Calculated properties

[r2SCAN] SrAl2C2 (P-3m1), +0.5% biaxial strain in the (0001) plane: energy relative to the unstrained cell = 0.633 meV/atom, mean in-plane stress, positive in tension = 1.494 GPa
[HISS] SrPdRuGe2 (I-4m2): theoretical band gap = 0.00 eV
[M08-HX] SrTiF6 (Fm-3m), on the lattice of SrGeF6: theoretical smallest direct gap = 11.38 eV
[r2SCAN] Sr4SnTe5 (I4/mmm), +0.75% uniaxial strain along [001] (remark: without LO-TO splitting): top optical phonon = 137 cm-1
[PBEsol] Rb2P2SO5 (Imm2): lowest optical phonon at the zone centre (negative if imaginary) = -69.34 cm⁻¹, mean electronic relative permittivity = 2.420, long-wavelength refractive index (mean over directions) = 1.556
[SCAN+rVV10] Cs5Rb3Te4 (Pm): mean electron mass = 0.28 m_e
[HSE06+D3(BJ)] Sb4Se4BrCl3 (P3m1), uniaxially strained by -2.4% along [1-100]: theoretical band gap = 1.47 eV
[HSE06] HfScB4 (P6/mmm): bulk modulus = 228 GPa
[r2SCAN] HgSnSe (Cmme) (remark: doubtful: it includes the strain energy of another functional's geometry): energy of formation = -0.26 eV/atom
[PBEsol] HfIrCuAl (F-43m): elastic Debye temperature = 244.8 K
[r2SCAN] BaSr3O4 (Pm-3m): lowest optical phonon at the zone centre (negative if imaginary) = 86.53 cm⁻¹, mean lattice thermal conductivity at 300 K = 4.716 W/(m K), mean lattice thermal conductivity at 300 K with a single isotope of each element = 4.724 W/(m K)
[HSE06] Sc3Al4Ge2 (P-62m): density of states within about 0.2 eV of the Fermi level = 0.411 states/eV per atom
[MACE-MPA-0 (machine-learned potential)] Sr2InTaO6 (C2/m): volume = 13.9 Å³/atom; vs measured: volume 13.61 Å³/atom (diffraction)
[PBEsol0] barium zinc oxide (P3121): volume = 16.3 Å³/atom; vs measured: volume 17.00 Å³/atom (diffraction)
[PET-OMAD-S (machine-learned potential)] AgCuAl2 (Pmm2) (remark: without LO-TO splitting): top optical phonon = 290 cm-1
[rev-vdW-DF2] LaScPt2Ge2 (P-3m1): energy of formation = -1.12 eV/atom
[MACE-MPA-0+D3(BJ) (machine-learned potential)] SrZn2TeO6 (R-3): elastic constant C44 = 32.97 GPa, Poisson's ratio (Hill average) = 0.320, longitudinal speed of sound in a polycrystal = 5.503 km/s, transverse speed of sound in a polycrystal = 2.831 km/s, elastic Debye temperature = 391.8 K
[PBEsol] CaPtGe (Imm2): bulk modulus = 99 GPa
[rVV10] P2SSe2 (R-3m): elastic constant C33 = 48.14 GPa, elastic constant C44 = 16.42 GPa, Poisson's ratio (Hill average) = 0.236
[r2SCAN] ScCuGa2 (R-3m): energy of formation = -0.44 eV/atom
[AM05] B4AlSb3As2 (Imm2), uniaxially strained by +2.25% along [001]: density of states within about 0.2 eV of the Fermi level = 0.088 states/eV per atom
[PET-MAD-S 1.6 (machine-learned potential)] V4Rh4Zn3In (I4mm) (remark: doubtful: the cell is unstable against strain in DFT): bulk modulus = 127 GPa
[rVV10] InSbSSe2 (P3m1): energy of formation = -0.42 eV/atom
[MEAM (force field)] MnFe2Co3 (P4/mmm): lowest optical phonon at the zone centre (negative if imaginary) = 145.8 cm⁻¹
[r2SCAN] LaGaF6 (R-3) (remark: doubtful): energy of formation = -3.62 eV/atom
[r2SCAN] CdZnSi2As4 (I-4): mean electron mass = 0.10 m_e
[MACE-MPA-0 (machine-learned potential)] Mg3Zn3S2Se2Te2 (P1): energy of formation = -0.89 eV/atom
[r2SCAN] LaY2Tl3Se6 (C2/m): volume = 30.2 Å³/atom
[EV93] In2Al3As5 (I-4m2): theoretical smallest direct gap = 1.434 eV
[PBEsol] Mg2Pb5Se2Te5 (R3m): volume = 38.5 Å³/atom
[WC] HfAuAgZn (F-43m): density of states within about 0.2 eV of the Fermi level = 0.353 states/eV per atom, mean Fermi velocity = 6.362 10⁵ m/s, elastic constant C12 = 148.7 GPa
[HSE06] YAlF6 (Fm-3m): theoretical smallest direct gap = 9.555 eV